Calculated properties

| compound | space group | system | experiment | method | remark | result |
|---|---|---|---|---|---|---|
| In3GaO6 | Ia-3 | Cl_i center | - | r2SCAN, against HSE06's band edges | - | defect's donor level, below the conduction-band bottom 1.33 eV; defect's acceptor level, above the valence-band top 1.42 eV; defect's deepest level, from the nearer band edge 1.33 eV |
| K4TeO4 | P-1 | - | - | r²SCAN | - | formation energy -1.53 eV/atom |
| Ge2SeS | Pmc21 | - | - | r2SCAN+D4 | - | formation energy -0.25 eV/atom |
| Mg16Hf7TaO32 | C2/m | - | - | r²SCAN | - | formation energy -3.18 eV/atom |
| Er2SiBr2 | P-3m1 | - | - | r2SCAN+rVV10 | 4f levels left out | calculated band gap 0.05 eV |
| NaPd2Si2 | I4/mmm | - | - | r²SCAN | - | volume 16.9 Å³/atom |
| YHf2N3 | C2/m | (10-1)-oriented surface | - | r²SCAN | on (10−1), C next to Hf, H to Hf and N | barrier to splitting gaseous CH4 in r2SCAN 0.929 eV; barrier to splitting adsorbed CH4 in r2SCAN 1.08 eV; transition-state energy for splitting CH4 in r2SCAN 0.93 eV |
| Sb3Te4 | R-3m | no spin | - | r2SCAN+rVV10 | - | density 6.50 g/cm³; cohesive energy 2.69 eV/atom; states at Fermi level 0.508 per eV per atom |
| Na2GeO3 | Cmc2_1 | - | density 3.31 g/cm³ (295 K) | HSE | - | calculated least direct gap 5.16 eV; calculated band gap with spin-orbit coupling 4.90 eV; density 3.31 g/cm³; energy above competing phases -62 meV/atom |
| Mg2Si2Sb3P | C2 | - | - | the study of doping limits (r2SCAN, against HSE06's band edges) | - | n-type doping limit below the conduction-band bottom 0.19 eV; p-type doping limit above the valence-band top 0.04 eV; higher doping limit 0.19 eV |
| MgAl2S4 | P-3m1 | - | MgAl2S4 (Pnma): volume 19.10 Å³/atom (diffraction) | r2SCAN+rVV10 | - | volume 20.5 Å³/atom |
| AgCuIn2Sn2S8 | C222_1 | (010)-oriented surface | - | r2SCAN+rVV10 | - | surface energy 0.54 J/m2 |
| Ti2TaInC2 | P6_3/mmc | - | - | r²SCAN | - | density 8.40 g/cm³; cohesive energy 6.67 eV/atom; states at Fermi level 0.291 per eV per atom |
| Mg2CdO3 | P-3m1 | start: r²SCAN | - | G0W0 from r2SCAN | - | least direct gap by G0W0 from r2SCAN 4.47 eV; excess of the least direct gap over the band gap by G0W0 from r2SCAN 0.12 eV |
| Y2NiIr3 | R-3m | (20-25)-oriented surface, no spin | - | r²SCAN | - | work function 3.54 eV |
| CO2 | Cmce | - | - | r2SCAN+rVV10 | - | depth of the self-trapped hole's level 0.73 eV; hole self-trapping energy 0.023 eV |
| ThC2 | I4/mmm | - | ThC2 (α, monoclinic, C2/c): formation enthalpy -117 kJ/mol, or -0.404 eV/atom | r2SCAN+rVV10 | - | formation energy -0.37 eV/atom |
| Ta3Ru5B2 | P4/mbm | - | - | r2SCAN+rVV10 | - | density 13.54 g/cm³; energy above competing phases -57 meV/atom; cohesive energy 7.69 eV/atom; states at Fermi level 0.12 per eV per atom |
| Ba2Zn2P3 | C2/m | - | - | r2SCAN+rVV10 | - | density 4.87 g/cm³; energy above competing phases 29 meV/atom; cohesive energy 3.58 eV/atom |
| Na2Ni2C12O12·2H2O | P21/c | - | - | r²SCAN | - | volume 10.3 Å³/atom |
| V12Ga3C8 | P6_3/mcm | - | - | r²SCAN | - | formation energy -0.63 eV/atom |
| Y18Cu6SnSi5S42 | R3 | - | - | r2SCANh | - | magnetic moment 0.00 μB/atom |
| BaAg4Ga2 | I4/mmm | - | - | r²SCAN | - | volume 20.8 Å³/atom |
| WMo7F48 | Im-3m | - | - | HSE06+D3 | - | volume 18.4 Å³/atom |
| SrZr63 | Im-3m | - | - | r²SCAN | - | formation energy 0.13 eV/atom |
| SrCa3Sn4O12 | Pm | (10-1)-oriented surface | - | r²SCAN | - | surface energy 1.40 J/m2 |
| VFe14Al | Pm-3m | - | - | r²SCAN | - | mean surface energy of the equilibrium shape 2.491 J/m²; flatness of the equilibrium shape 1; elongation of the equilibrium shape 1; sphericity of the equilibrium shape 0.97; formation energy of a 5 nm particle 0.156 eV per atom |
| TiGeO3 | R-3 | - | - | r2SCAN+U+rVV10 | - | exfoliation energy 15.8 meV/Å²; exfoliation energy without the dispersion term 2.88 meV/Å² |
| ZrAgZn | P63/mmc | (10-12) surface | - | RPBE | on (10−12), with the saddle 2.98 eV below the gas | barrier to splitting gaseous O2 in RPBE 0.00 eV |
| ZnIn4P4S | R3m | - | - | HSE | - | calculated band gap 1.38 eV |
| MnCoB | Fmmm | - | - | r²SCAN | - | density 7.58 g/cm³; energy above competing phases 152 meV/atom; cohesive energy 4.94 eV/atom; states at Fermi level 0.35 per eV per atom |
| Cu2HgSnSeS3 | Cm | - | - | r2SCANh | - | formation energy -0.41 eV/atom |